Relaxed structures from a DFT study of Nb on C's site in Si2CN4 (Aea2)

They can include metastable forms and reference structures, such as a clean host or a free molecule. Learned potentials proposed many of the starting structures, and made any amorphous part.

A periodic cell (C11N48NbSi24, charge +1), relaxed in r2SCAN with forces of up to 0.15 eV/Å left:
84
Lattice="10.9346 0 0 5.4673 -6.963 -7.2743 5.4673 6.963 -7.2743" pbc="T T T"
C 16.522 -0.113 -14.304
N 19.301 1.029 -12.255
C 13.618 -0.069 -11.981
N 13.405 1.118 -12.029
N 13.819 -1.258 -11.884
C 19.22 -0.167 -11.904
N 19.175 -1.333 -11.654
N 17.189 3.003 -11.392
Si 14.229 4.113 -9.787
Si 13.238 -4.163 -9.678
Si 10.486 -2.842 -9.674
Si 15.917 -2.763 -9.741
Si 11.502 2.825 -9.729
Si 16.935 2.834 -9.672
Si 8.75 4.128 -9.69
Si 7.702 -4.171 -9.621
N 16.191 -1.11 -9.601
C 11.056 -0.029 -9.488
C 16.328 0.076 -9.47
N 11.194 1.17 -9.528
N 10.922 -1.229 -9.404
N 16.447 1.267 -9.297
N 11.698 -3.884 -8.959
N 7.527 3.158 -8.953
N 15.734 3.905 -8.972
N 17.16 -3.617 -8.931
N 8.967 -3.189 -8.939
N 14.418 -3.136 -8.944
N 13.001 3.249 -8.944
N 10.262 3.735 -8.946
Si 11.585 -4.256 -7.287
Si 8.856 -2.783 -7.27
Si 14.23 -2.716 -7.27
Si 7.625 2.831 -7.27
Si 13.15 2.79 -7.281
Si 10.415 4.046 -7.263
Si 15.771 4.296 -7.267
Si 6.016 -3.87 -7.247
N 13.524 1.155 -7.171
Nb 14.759 -6.272 -7.085
C 13.516 -0.04 -7.103
N 15.418 5.963 -7.142
N 11.452 -5.926 -7.014
N 5.348 -5.385 -6.966
N 13.472 -1.247 -6.993
N 8.652 -1.116 -7.006
C 8.237 0.023 -7.026
N 7.821 1.16 -6.999
N 10.731 5.696 -6.987
N 13.163 -3.924 -6.57
N 7.568 -3.657 -6.53
N 10.358 -3.306 -6.541
N 15.791 -2.78 -6.52
N 11.638 3.093 -6.509
N 6.167 3.408 -6.519
N 8.913 3.69 -6.519
N 14.364 3.655 -6.446
Si 7.69 -4.181 -4.905
Si 13.257 -4.239 -4.864
Si 10.506 -2.964 -4.864
Si 6.018 2.863 -4.883
Si 8.765 4.085 -4.856
Si 4.977 -2.692 -4.8
N 5.576 1.236 -4.787
Si 11.481 2.694 -4.83
Si 14.199 3.988 -4.782
N 10.893 -1.343 -4.565
C 10.979 -0.139 -4.617
C 5.41 0.066 -4.561
N 11.049 1.069 -4.608
N 5.231 -1.101 -4.279
N 6.21 -3.72 -4.122
N 8.99 -3.346 -4.128
N 3.477 -3.243 -4.09
N 13.006 3.004 -4.055
N 7.563 3.079 -4.088
N 10.283 3.719 -4.107
N 4.818 3.786 -4.069
N 8.261 -1.172 -2.636
C 8.284 -0.027 -2.319
N 2.893 -1.211 -2.173
C 2.708 -0.021 -2.094
N 2.52 1.167 -1.956
N 8.342 1.154 -1.884

A periodic cell (C11N48NbSi24, charge -1), relaxed in r2SCAN with forces of up to 0.26 eV/Å left:
84
Lattice="10.9346 0 0 5.4673 -6.963 -7.2743 5.4673 6.963 -7.2743" pbc="T T T"
C 16.428 -0.023 -14.292
N 13.187 1.008 -12.452
C 13.591 -0.094 -12.042
N 19.222 -1.251 -11.76
C 19.113 -0.047 -11.838
N 18.972 1.153 -11.838
N 13.934 -1.197 -11.743
Si 13.172 -4.188 -9.691
Si 10.42 -2.878 -9.708
Si 15.858 -2.742 -9.726
Si 11.427 2.8 -9.691
Si 16.961 2.883 -9.679
Si 14.181 4.067 -9.712
Si 8.727 4.324 -9.712
Si 7.638 -4.25 -9.627
N 16.001 -1.066 -9.561
N 10.767 -1.235 -9.45
C 10.92 -0.039 -9.469
C 16.365 0.08 -9.496
N 11.082 1.158 -9.432
N 16.701 1.233 -9.388
N 17.139 -3.528 -8.964
N 8.931 -3.281 -8.955
N 14.365 -3.184 -8.954
N 11.656 -3.821 -8.945
N 12.958 3.136 -8.938
N 7.511 3.315 -8.937
N 10.24 3.802 -8.943
N 15.689 3.78 -8.937
Si 11.485 -4.168 -7.268
Si 5.898 -3.957 -7.322
Si 8.75 -2.807 -7.314
Si 14.153 -2.775 -7.282
Si 7.676 2.841 -7.298
Si 13.152 2.822 -7.253
Si 10.412 4.13 -7.266
N 8.461 -1.151 -7.171
C 8.331 0.046 -7.168
Si 15.93 4.164 -7.239
Nb 6.666 -6.752 -7.133
N 16.249 -5.493 -7.112
N 13.541 -1.198 -7.134
C 13.569 0.006 -7.073
N 8.23 1.248 -7.124
N 11.093 -5.789 -6.992
N 13.575 1.209 -6.969
N 10.818 5.744 -6.96
N 5.65 5.657 -6.91
N 13 -3.817 -6.517
N 7.458 -3.633 -6.542
N 10.246 -3.211 -6.529
N 15.695 -2.899 -6.533
N 6.136 3.002 -6.538
N 11.618 3.138 -6.508
N 8.874 3.831 -6.514
N 14.36 3.812 -6.52
Si 7.589 -4.177 -4.939
Si 13.169 -4.165 -4.833
Si 10.371 -2.898 -4.846
Si 4.93 -2.781 -4.83
Si 11.493 2.744 -4.83
Si 6.009 2.759 -4.85
Si 8.765 4.085 -4.833
Si 14.198 4.1 -4.824
N 10.552 -1.238 -4.556
C 10.829 -0.063 -4.599
N 11.065 1.121 -4.599
C 5.54 -0.033 -4.466
N 5.47 -1.234 -4.43
N 5.651 1.166 -4.433
N 6.123 -3.849 -4.111
N 11.642 -3.783 -4.098
N 8.885 -3.418 -4.091
N 3.429 -3.173 -4.094
N 13.022 3.04 -4.079
N 7.529 3.157 -4.099
N 4.804 3.758 -4.112
N 10.276 3.75 -4.105
N 3.036 -0.971 -2.454
N 8.289 -1.259 -2.333
C 8.194 -0.058 -2.275
N 8.076 1.142 -2.194
N 2.161 1.132 -1.665
C 2.379 -0.207 -1.631

A periodic cell (C11N48NbSi24, charge -1), relaxed in r2SCAN with forces of up to 0.18 eV/Å left:
84
Lattice="10.9346 0 0 5.4673 -6.963 -7.2743 5.4673 6.963 -7.2743" pbc="T T T"
C 16.365 0.074 -14.285
N 13.612 -1.008 -12.28
N 19.345 -1.129 -11.959
C 19.185 0.067 -11.937
C 13.66 0.179 -11.932
N 19.021 1.264 -11.856
N 13.673 1.351 -11.673
N 15.658 -3.011 -11.36
Si 7.654 -4.274 -9.739
Si 13.134 -4.121 -9.692
Si 10.366 -2.843 -9.708
Si 11.39 2.846 -9.678
Si 16.924 2.764 -9.723
Si 15.894 -2.855 -9.636
N 16.707 1.093 -9.591
Si 14.173 4.146 -9.649
Si 8.641 4.288 -9.626
N 10.719 -1.189 -9.498
C 10.85 0.012 -9.49
C 16.495 -0.081 -9.449
N 10.983 1.214 -9.432
N 16.299 -1.258 -9.26
N 15.619 3.55 -8.95
N 17.075 -3.893 -8.922
N 11.624 -3.752 -8.935
N 8.879 -3.273 -8.945
N 14.352 -3.175 -8.929
N 7.487 3.145 -8.95
N 12.908 3.191 -8.936
N 10.193 3.855 -8.943
Si 8.752 -2.766 -7.307
Si 14.233 -2.824 -7.251
N 8.47 -1.103 -7.273
Si 7.647 2.81 -7.269
Si 13.054 2.812 -7.26
Si 15.846 4.03 -7.304
Si 10.345 4.22 -7.279
N 16.305 5.611 -7.319
Si 6.079 -4.229 -7.2
Si 11.461 -4.072 -7.25
Nb 6.954 6.467 -7.177
C 8.319 0.074 -7.115
N 11.076 -5.698 -6.969
N 13.941 -1.172 -6.997
C 13.617 -0.01 -7.028
N 13.285 1.151 -7.017
N 10.702 5.846 -6.975
N 8.199 1.261 -6.916
N 6.218 -5.817 -6.736
N 12.971 -3.725 -6.502
N 15.706 -3.27 -6.493
N 10.256 -3.087 -6.51
N 6.111 3.027 -6.512
N 11.55 3.253 -6.518
N 14.32 3.705 -6.518
N 8.81 3.877 -6.533
N 7.52 -3.55 -6.447
Si 14.168 4.168 -4.87
Si 8.672 4.267 -4.862
Si 13.136 -4.073 -4.822
Si 7.668 -3.997 -4.812
Si 4.907 -2.798 -4.842
Si 10.402 -2.712 -4.826
Si 5.985 2.804 -4.82
Si 11.397 2.935 -4.834
N 5.341 -1.173 -4.682
N 10.839 -1.09 -4.596
C 5.529 0.01 -4.564
C 10.899 0.118 -4.594
N 10.939 1.325 -4.553
N 5.76 1.186 -4.405
N 6.129 -3.747 -4.066
N 11.598 -3.735 -4.101
N 3.373 -3.046 -4.057
N 8.871 -3.015 -4.075
N 7.48 3.311 -4.074
N 12.903 3.293 -4.09
N 4.739 3.765 -4.109
N 2.634 1.062 -2.597
C 8.223 0.01 -2.152
N 8.05 1.204 -2.228
N 8.385 -1.182 -2.034
C 2.3 0.112 -1.788
N 2.659 -1.179 -1.707

A periodic cell (C11N48NbSi24, charge -1, atomic moments summing to 1.2 μB), relaxed in r2SCAN with forces of up to 0.14 eV/Å left:
84
Lattice="10.9346 0 0 5.4673 -6.963 -7.2743 5.4673 6.963 -7.2743" pbc="T T T"
C 16.455 -0.046 -14.31
N 13.146 1.049 -12.503
C 13.453 -0.201 -12.424
C 19.113 -0.058 -11.829
N 18.994 1.144 -11.832
N 19.209 -1.264 -11.749
N 13.967 -1.123 -11.74
Si 13.171 -4.183 -9.702
Si 10.421 -2.89 -9.701
Si 15.833 -2.742 -9.719
Si 11.44 2.78 -9.705
Si 16.95 2.853 -9.673
Si 14.175 4.059 -9.718
Si 8.743 4.233 -9.7
Si 7.61 -4.203 -9.617
N 16.025 -1.083 -9.496
C 10.939 -0.06 -9.481
C 16.389 0.061 -9.455
N 11.111 1.135 -9.462
N 10.767 -1.253 -9.44
N 16.753 1.207 -9.355
N 11.647 -3.845 -8.942
N 17.107 -3.55 -8.941
N 8.923 -3.291 -8.943
N 14.351 -3.185 -8.937
N 12.949 3.139 -8.93
N 7.497 3.319 -8.927
N 15.672 3.737 -8.939
N 10.235 3.75 -8.936
Si 11.481 -4.189 -7.262
Si 5.907 -3.903 -7.27
Si 8.763 -2.785 -7.301
Si 14.133 -2.766 -7.273
Si 7.676 2.863 -7.276
Si 10.418 4.108 -7.261
Si 15.911 4.166 -7.257
N 8.551 -1.116 -7.205
C 8.356 0.071 -7.171
Si 13.148 2.814 -7.249
Nb 6.683 -6.764 -7.076
N 13.48 -1.204 -7.118
C 13.548 0.001 -7.073
N 8.2 1.264 -7.102
N 5.597 5.69 -7.051
N 11.085 -5.807 -6.976
N 5.374 -5.455 -7.029
N 13.596 1.203 -6.974
N 10.889 5.717 -7.037
N 12.998 -3.833 -6.512
N 7.453 -3.551 -6.522
N 10.249 -3.223 -6.523
N 15.678 -2.85 -6.519
N 6.137 3.053 -6.528
N 11.614 3.112 -6.497
N 8.881 3.846 -6.516
N 14.353 3.81 -6.513
Si 7.59 -4.205 -4.941
Si 13.16 -4.185 -4.833
Si 10.37 -2.914 -4.838
Si 4.922 -2.765 -4.814
Si 11.464 2.744 -4.815
Si 6.022 2.789 -4.846
Si 14.188 4.091 -4.819
Si 8.748 4.191 -4.831
C 10.838 -0.073 -4.583
N 11.063 1.114 -4.564
N 10.591 -1.255 -4.55
C 5.524 -0.015 -4.456
N 5.685 1.177 -4.473
N 5.383 -1.208 -4.358
N 6.119 -3.824 -4.111
N 11.636 -3.812 -4.091
N 8.88 -3.404 -4.093
N 3.414 -3.181 -4.088
N 13.007 3.033 -4.063
N 7.53 3.194 -4.097
N 4.788 3.749 -4.103
N 10.262 3.763 -4.098
N 3.072 -1.036 -2.388
N 8.308 -1.259 -2.319
C 8.208 -0.056 -2.279
N 8.091 1.145 -2.217
C 2.503 -0.127 -1.734
N 2.153 1.122 -1.678

A periodic cell (C11N48NbSi24, charge -2, atomic moments summing to 0.6 μB), relaxed in r2SCAN with forces of up to 0.17 eV/Å left:
84
Lattice="10.9346 0 0 5.4673 -6.963 -7.2743 5.4673 6.963 -7.2743" pbc="T T T"
Nb 12.169 0.144 -14.355
C 16.447 -0.044 -14.317
N 13.196 1.057 -12.506
C 13.472 -0.198 -12.429
N 19.218 -1.271 -11.779
C 19.112 -0.066 -11.848
N 18.974 1.135 -11.839
N 13.979 -1.12 -11.726
Si 13.17 -4.183 -9.716
Si 10.415 -2.891 -9.719
Si 15.852 -2.754 -9.723
Si 11.421 2.791 -9.714
Si 16.958 2.861 -9.682
Si 14.175 4.052 -9.722
Si 8.722 4.32 -9.717
Si 7.628 -4.273 -9.615
N 10.785 -1.25 -9.493
N 16.034 -1.093 -9.466
C 10.928 -0.052 -9.501
C 16.389 0.056 -9.462
N 11.072 1.147 -9.448
N 16.743 1.207 -9.396
N 11.651 -3.834 -8.953
N 17.122 -3.566 -8.961
N 8.924 -3.281 -8.96
N 14.358 -3.198 -8.953
N 10.23 3.779 -8.953
N 12.942 3.13 -8.943
N 7.502 3.319 -8.942
N 15.672 3.733 -8.942
Si 11.481 -4.187 -7.275
Si 5.913 -3.949 -7.294
Si 8.76 -2.789 -7.319
Si 14.144 -2.79 -7.286
Si 13.129 2.799 -7.261
Si 7.676 2.866 -7.295
Si 10.406 4.116 -7.276
Si 15.906 4.151 -7.251
N 8.581 -1.111 -7.229
C 8.375 0.075 -7.189
N 13.483 -1.228 -7.139
C 13.527 -0.023 -7.093
N 8.212 1.267 -7.113
N 11.086 -5.806 -7.006
N 5.381 -5.473 -6.997
N 13.548 1.18 -6.999
N 5.564 5.658 -6.962
N 10.888 5.718 -7.01
N 12.999 -3.844 -6.522
N 7.452 -3.534 -6.528
N 10.251 -3.223 -6.532
N 15.684 -2.869 -6.543
N 6.131 3.011 -6.544
N 11.6 3.111 -6.509
N 8.875 3.848 -6.523
N 14.344 3.769 -6.521
Si 7.592 -4.208 -4.959
Si 6.023 2.772 -4.857
Si 13.168 -4.182 -4.837
Si 10.369 -2.911 -4.847
Si 4.925 -2.781 -4.84
Si 11.464 2.749 -4.821
Si 14.184 4.071 -4.83
Si 8.746 4.198 -4.838
N 10.593 -1.251 -4.567
C 10.832 -0.067 -4.594
N 11.034 1.123 -4.579
C 5.543 -0.028 -4.474
N 5.439 -1.225 -4.429
N 5.69 1.169 -4.448
N 6.121 -3.833 -4.12
N 11.639 -3.804 -4.102
N 8.879 -3.397 -4.1
N 3.421 -3.18 -4.101
N 13.005 3.025 -4.074
N 7.53 3.189 -4.11
N 4.788 3.733 -4.118
N 10.264 3.771 -4.107
N 3.042 -0.974 -2.458
N 8.307 -1.264 -2.31
C 8.2 -0.062 -2.283
N 8.074 1.139 -2.233
C 2.422 -0.213 -1.595
N 2.179 1.118 -1.644

A periodic cell (C11N48NbSi24, charge -3), relaxed in r2SCAN with forces of up to 0.20 eV/Å left:
84
Lattice="10.9346 0 0 5.4673 -6.963 -7.2743 5.4673 6.963 -7.2743" pbc="T T T"
Nb 12.195 0.001 -14.369
C 16.384 -0.043 -14.343
C 13.35 -0.01 -12.416
C 19.068 -0.086 -11.893
N 18.915 1.111 -11.885
N 19.185 -1.29 -11.829
N 13.777 -1.123 -11.834
N 13.55 1.169 -11.835
Si 13.119 -4.18 -9.724
Si 10.363 -2.88 -9.721
Si 15.812 -2.788 -9.72
Si 11.408 2.795 -9.726
Si 16.937 2.806 -9.708
Si 14.17 4.08 -9.707
Si 8.692 4.279 -9.738
Si 7.595 -4.317 -9.625
N 10.695 -1.232 -9.483
C 10.885 -0.04 -9.497
C 16.387 0.004 -9.463
N 16.786 1.142 -9.455
N 16.023 -1.139 -9.39
N 11.051 1.154 -9.433
N 11.606 -3.808 -8.958
N 17.061 -3.67 -8.966
N 8.874 -3.294 -8.966
N 14.319 -3.226 -8.956
N 7.477 3.276 -8.958
N 10.198 3.767 -8.966
N 12.912 3.169 -8.947
N 15.644 3.636 -8.947
Si 11.44 -4.183 -7.287
Si 5.91 -4.079 -7.279
Si 8.707 -2.848 -7.307
Si 14.137 -2.83 -7.292
Si 7.659 2.816 -7.309
Si 13.09 2.796 -7.278
Si 15.89 4.039 -7.262
Si 10.356 4.103 -7.29
N 8.454 -1.178 -7.152
C 8.321 0.018 -7.185
N 8.225 1.219 -7.179
N 13.544 -1.247 -7.109
C 13.513 -0.042 -7.104
N 11.055 -5.809 -7.045
N 13.459 1.161 -7.041
N 5.604 5.519 -7.002
N 10.803 5.721 -7.039
N 5.435 -5.605 -6.898
N 15.667 -2.984 -6.556
N 12.96 -3.854 -6.535
N 7.446 -3.661 -6.519
N 10.223 -3.22 -6.535
N 6.107 2.902 -6.544
N 11.575 3.137 -6.513
N 14.326 3.716 -6.516
N 8.842 3.8 -6.539
Si 7.632 -4.23 -4.882
Si 13.127 -4.198 -4.855
Si 10.356 -2.864 -4.854
Si 4.91 -2.828 -4.862
Si 8.656 4.267 -4.859
Si 5.995 2.739 -4.843
Si 11.405 2.797 -4.823
Si 14.153 4.045 -4.835
N 10.744 -1.227 -4.624
C 10.859 -0.027 -4.62
N 10.95 1.176 -4.577
N 5.379 -1.23 -4.549
C 5.478 -0.036 -4.49
N 5.614 1.158 -4.368
N 6.112 -3.807 -4.112
N 11.599 -3.818 -4.12
N 3.4 -3.224 -4.119
N 8.84 -3.182 -4.116
N 12.957 3.026 -4.079
N 7.506 3.149 -4.119
N 4.758 3.727 -4.122
N 10.21 3.824 -4.123
N 3.021 -1.015 -2.52
C 8.202 -0.046 -2.18
N 7.98 1.141 -2.184
N 8.41 -1.233 -2.133
N 2.21 1.08 -1.682
C 2.426 -0.251 -1.639

A periodic cell (C11N48NbSi24, charge -3), relaxed in r2SCAN with forces of up to 0.23 eV/Å left:
84
Lattice="10.9346 0 0 5.4673 -6.963 -7.2743 5.4673 6.963 -7.2743" pbc="T T T"
Nb 12.349 -0.194 -14.333
C 16.38 0.017 -14.28
C 13.415 0 -12.346
N 19.359 -1.137 -11.949
C 19.207 0.06 -11.925
N 13.548 1.185 -11.759
N 19.047 1.257 -11.836
N 13.834 -1.107 -11.743
Si 7.668 -4.251 -9.749
Si 13.124 -4.167 -9.696
Si 15.865 -2.867 -9.689
Si 10.377 -2.836 -9.708
Si 11.375 2.848 -9.695
Si 16.927 2.754 -9.706
Si 14.176 4.088 -9.682
Si 8.624 4.341 -9.607
N 10.712 -1.183 -9.474
C 16.455 -0.078 -9.461
C 10.857 0.017 -9.474
N 16.747 1.088 -9.516
N 10.974 1.217 -9.397
N 16.213 -1.25 -9.327
N 17.093 -3.821 -8.959
N 8.878 -3.232 -8.955
N 11.62 -3.762 -8.93
N 14.353 -3.242 -8.927
N 7.474 3.183 -8.941
N 12.89 3.207 -8.938
N 15.636 3.574 -8.937
N 10.181 3.855 -8.939
Si 5.978 -4.185 -7.255
Si 11.453 -4.122 -7.254
Si 8.705 -2.837 -7.288
Si 14.193 -2.828 -7.271
Si 7.657 2.782 -7.269
Si 13.06 2.825 -7.273
Si 15.907 3.966 -7.257
Si 10.318 4.174 -7.257
N 8.404 -1.183 -7.091
N 13.754 -1.202 -7.081
C 8.339 0.017 -7.127
C 13.571 -0.011 -7.093
N 8.312 1.222 -7.115
N 13.371 1.176 -7.053
N 11.095 -5.754 -7.004
N 10.755 5.787 -6.95
N 5.669 -5.762 -6.924
N 5.659 5.398 -6.926
N 12.961 -3.762 -6.497
N 7.48 -3.698 -6.501
N 10.227 -3.168 -6.514
N 15.693 -3.125 -6.51
N 6.092 2.796 -6.522
N 11.55 3.2 -6.526
N 14.328 3.715 -6.534
N 8.81 3.818 -6.502
Si 14.195 4.16 -4.881
Si 7.635 -4.224 -4.843
Si 13.132 -4.086 -4.81
Si 4.892 -2.798 -4.829
Si 10.348 -2.815 -4.828
Si 5.995 2.747 -4.809
Si 11.423 2.863 -4.843
Si 8.658 4.276 -4.814
N 5.327 -1.185 -4.588
N 10.761 -1.183 -4.589
C 10.922 0.016 -4.621
N 11.072 1.212 -4.618
C 5.483 -0.001 -4.457
N 5.681 1.173 -4.269
N 6.093 -3.778 -4.086
N 11.584 -3.789 -4.098
N 8.827 -3.141 -4.097
N 3.348 -3.039 -4.054
N 7.497 3.18 -4.083
N 12.93 3.275 -4.118
N 4.76 3.757 -4.111
N 10.195 3.793 -4.093
N 2.663 1.088 -2.595
N 7.987 1.151 -2.161
N 8.46 -1.216 -2.083
C 8.227 -0.033 -2.145
N 2.688 -1.13 -1.672
C 2.403 0.186 -1.683

A periodic cell (C11N48NbSi24, charge -5), relaxed in r2SCAN with forces of up to 0.27 eV/Å left:
84
Lattice="10.9346 0 0 5.4673 -6.963 -7.2743 5.4673 6.963 -7.2743" pbc="T T T"
Nb 20.543 -0.012 -14.324
C 19.373 -0.026 -12.386
C 13.74 0.107 -11.886
N 13.605 1.31 -11.853
N 19.184 -1.22 -11.827
N 13.898 -1.09 -11.828
N 18.926 1.083 -11.8
Si 13.149 -4.243 -9.73
Si 15.894 -2.862 -9.667
Si 10.414 -2.809 -9.723
Si 16.95 2.801 -9.709
Si 11.483 2.858 -9.729
Si 8.726 4.245 -9.687
Si 7.755 -4.282 -9.633
C 11.024 0.009 -9.557
N 11.303 1.18 -9.584
Si 14.238 4.325 -9.612
N 10.788 -1.167 -9.465
N 16.168 -1.209 -9.377
C 16.422 -0.031 -9.433
N 16.641 1.152 -9.398
N 11.664 -3.722 -8.979
N 8.899 -3.097 -8.962
N 7.503 3.229 -8.953
N 12.968 3.291 -8.962
N 10.213 3.663 -8.959
N 17.138 -3.788 -8.937
N 14.374 -3.254 -8.945
N 15.704 3.683 -8.948
N 10.519 -5.665 -7.44
Si 10.36 4.316 -7.351
Si 11.339 -4.255 -7.346
Si 14.113 -2.864 -7.287
Si 8.749 -2.794 -7.287
Si 7.711 2.852 -7.291
Si 13.078 2.86 -7.293
Si 15.902 4.044 -7.25
N 10.584 5.948 -7.302
Si 5.94 -4.092 -7.241
C 13.431 -0.038 -7.153
N 13.236 1.154 -7.157
N 13.586 -1.237 -7.118
C 8.321 0.047 -7.09
N 8.28 1.25 -7.135
N 8.382 -1.153 -6.986
N 5.296 -5.56 -6.876
N 5.394 5.568 -6.825
N 12.925 -3.904 -6.567
N 7.495 -3.691 -6.511
N 10.259 -3.123 -6.509
N 15.685 -2.955 -6.547
N 6.172 2.97 -6.547
N 11.607 3.346 -6.52
N 14.381 3.588 -6.493
N 8.877 3.849 -6.51
Si 13.146 -4.293 -4.862
Si 11.486 2.888 -4.857
Si 7.684 -4.024 -4.84
Si 4.87 -2.77 -4.845
Si 10.432 -2.784 -4.835
Si 6.013 2.825 -4.849
Si 8.739 4.214 -4.846
Si 14.173 4.168 -4.847
C 10.949 0.044 -4.662
N 11.013 1.245 -4.745
N 10.88 -1.16 -4.564
C 5.438 0.021 -4.511
N 5.619 1.207 -4.538
N 5.251 -1.168 -4.438
N 11.603 -3.825 -4.116
N 6.146 -3.717 -4.125
N 3.367 -3.165 -4.113
N 8.877 -3.008 -4.071
N 13.003 3.091 -4.07
N 7.517 3.25 -4.116
N 4.782 3.772 -4.109
N 10.254 3.824 -4.085
N 7.926 1.052 -2.516
N 3.041 -1.13 -2.064
N 2.767 1.168 -1.968
N 8.684 -1.068 -1.683
C 3.367 0.053 -1.604
C 8.493 0.269 -1.632
C 4.617 0.11 -0.504

A periodic cell (C11N48NbSi24, charge +1), relaxed in r2SCAN with forces of up to 0.21 eV/Å left:
84
Lattice="10.9346 0 0 5.4673 -6.963 -7.2743 5.4673 6.963 -7.2743" pbc="T T T"
C 16.279 0.104 -14.299
N 13.489 -1.052 -12.256
N 19.408 -1.122 -12.02
C 19.193 0.064 -11.97
C 13.58 0.143 -11.909
N 18.988 1.252 -11.871
N 13.629 1.311 -11.668
N 15.62 -3.015 -11.389
Si 7.65 -4.119 -9.777
Si 13.126 -4.138 -9.68
Si 10.376 -2.83 -9.72
Si 15.871 -2.844 -9.668
Si 11.385 2.834 -9.662
Si 16.897 2.754 -9.73
Si 8.634 4.158 -9.674
N 16.613 1.102 -9.581
Si 14.172 4.16 -9.614
N 10.683 -1.176 -9.521
C 16.483 -0.086 -9.463
C 10.821 0.023 -9.476
N 10.953 1.222 -9.387
N 16.37 -1.278 -9.301
N 17.076 -3.913 -8.971
N 10.174 3.883 -8.954
N 11.611 -3.753 -8.939
N 8.879 -3.258 -8.938
N 14.346 -3.163 -8.948
N 7.459 3.133 -8.933
N 12.906 3.181 -8.933
N 15.651 3.612 -8.927
Si 6.106 -4.299 -7.264
Si 11.469 -4.062 -7.256
Si 8.729 -2.81 -7.274
Si 14.249 -2.834 -7.265
Si 7.649 2.707 -7.262
Si 13.023 2.779 -7.263
Si 10.285 4.25 -7.281
Si 15.863 3.851 -7.241
N 6.468 -5.966 -7.135
N 8.36 -1.176 -7.132
C 8.357 0.02 -7.091
Nb 7.116 6.266 -7.083
N 11.18 -5.72 -6.968
N 14.049 -1.166 -6.985
C 13.638 -0.027 -7.014
N 13.225 1.113 -6.995
N 8.391 1.228 -7.003
N 5.604 5.367 -6.972
N 10.364 5.933 -7.024
N 8.714 3.914 -6.555
N 12.965 -3.696 -6.508
N 15.71 -3.411 -6.514
N 10.238 -3.122 -6.498
N 6.089 2.764 -6.512
N 11.525 3.319 -6.533
N 14.31 3.655 -6.521
N 7.52 -3.681 -6.435
Si 4.927 -2.873 -4.874
Si 11.372 2.956 -4.861
Si 14.188 4.175 -4.894
Si 13.112 -4.09 -4.844
Si 7.678 -4.005 -4.769
Si 10.396 -2.707 -4.823
N 5.375 -1.248 -4.774
Si 5.957 2.68 -4.795
Si 8.61 4.222 -4.849
N 10.813 -1.078 -4.608
C 5.529 -0.076 -4.551
C 10.895 0.129 -4.621
N 10.988 1.333 -4.573
N 5.693 1.092 -4.27
N 6.123 -3.804 -4.06
N 11.594 -3.727 -4.096
N 3.379 -3.082 -4.083
N 7.456 3.221 -4.08
N 12.884 3.341 -4.118
N 4.731 3.71 -4.111
N 8.874 -3.021 -4.046
N 2.67 1.162 -2.604
C 2.65 0.014 -2.298
N 8.053 1.202 -2.16
C 8.234 0.011 -2.087
N 8.418 -1.178 -1.955
N 2.587 -1.168 -1.87

A periodic cell (C11N48NbSi24, atomic moments summing to 0.6 μB), relaxed in r2SCAN with forces of up to 0.48 eV/Å left:
84
Lattice="10.9346 0 0 5.4673 -6.963 -7.2743 5.4673 6.963 -7.2743" pbc="T T T"
C 16.334 0.074 -14.298
N 13.546 -1.034 -12.297
N 19.37 -1.146 -11.995
C 19.178 0.045 -11.966
C 13.619 0.156 -11.945
N 18.987 1.237 -11.884
N 13.656 1.326 -11.697
N 15.635 -3.013 -11.381
Si 7.647 -4.211 -9.756
Si 13.131 -4.138 -9.691
Si 10.371 -2.853 -9.728
Si 15.878 -2.854 -9.66
Si 16.912 2.748 -9.735
Si 11.39 2.825 -9.681
Si 8.637 4.18 -9.658
N 16.629 1.091 -9.611
Si 14.173 4.147 -9.632
N 10.708 -1.199 -9.525
C 16.473 -0.09 -9.468
C 10.841 0.001 -9.497
N 10.972 1.202 -9.423
N 16.332 -1.275 -9.281
N 17.07 -3.904 -8.953
N 10.184 3.846 -8.952
N 11.616 -3.764 -8.942
N 8.883 -3.286 -8.949
N 14.344 -3.168 -8.945
N 7.476 3.102 -8.944
N 12.907 3.175 -8.941
N 15.641 3.582 -8.947
Si 11.473 -4.081 -7.258
Si 8.739 -2.805 -7.3
Si 14.246 -2.828 -7.264
Si 7.645 2.734 -7.264
Si 13.038 2.786 -7.267
Si 15.866 3.911 -7.272
Si 10.307 4.218 -7.283
Si 6.082 -4.269 -7.24
N 8.421 -1.155 -7.211
Nb 7.064 6.371 -7.157
C 8.359 0.034 -7.106
N 5.544 5.45 -7.11
N 11.163 -5.725 -6.967
N 14.007 -1.168 -6.994
C 13.62 -0.024 -7.023
N 13.228 1.121 -7.006
N 8.337 1.235 -6.959
N 10.521 5.877 -7.012
N 6.293 -5.901 -6.924
N 8.758 3.876 -6.551
N 12.972 -3.706 -6.511
N 15.709 -3.346 -6.509
N 10.245 -3.127 -6.512
N 6.088 2.835 -6.517
N 11.542 3.285 -6.529
N 14.32 3.661 -6.523
N 7.517 -3.632 -6.448
Si 4.914 -2.845 -4.864
Si 11.377 2.94 -4.853
Si 8.637 4.241 -4.869
Si 14.178 4.152 -4.883
Si 13.121 -4.098 -4.843
Si 7.677 -4.004 -4.795
Si 10.402 -2.719 -4.835
Si 5.979 2.717 -4.809
N 5.341 -1.217 -4.731
N 10.831 -1.092 -4.621
C 10.895 0.116 -4.619
N 10.954 1.322 -4.566
C 5.528 -0.045 -4.538
N 5.739 1.123 -4.296
N 6.129 -3.782 -4.073
N 11.596 -3.737 -4.105
N 3.38 -3.095 -4.075
N 8.877 -3.02 -4.063
N 7.471 3.26 -4.083
N 12.889 3.297 -4.107
N 4.738 3.714 -4.122
N 2.629 1.096 -2.578
N 8.07 1.198 -2.195
C 8.238 0.005 -2.116
N 8.403 -1.187 -1.985
C 2.449 0.039 -1.942
N 2.621 -1.229 -1.775
